Simulation summary

formula	space group	theory	atomic volume [A^3/atom]	experiment
fcc Ir	Fm-3m, no. 225	PBE	14.5	volume 14.15 Å³/atom (diffraction)
LiNbO3-type ZnTiO3	-	SevenNet-0 (machine-learned potential)	10.6	-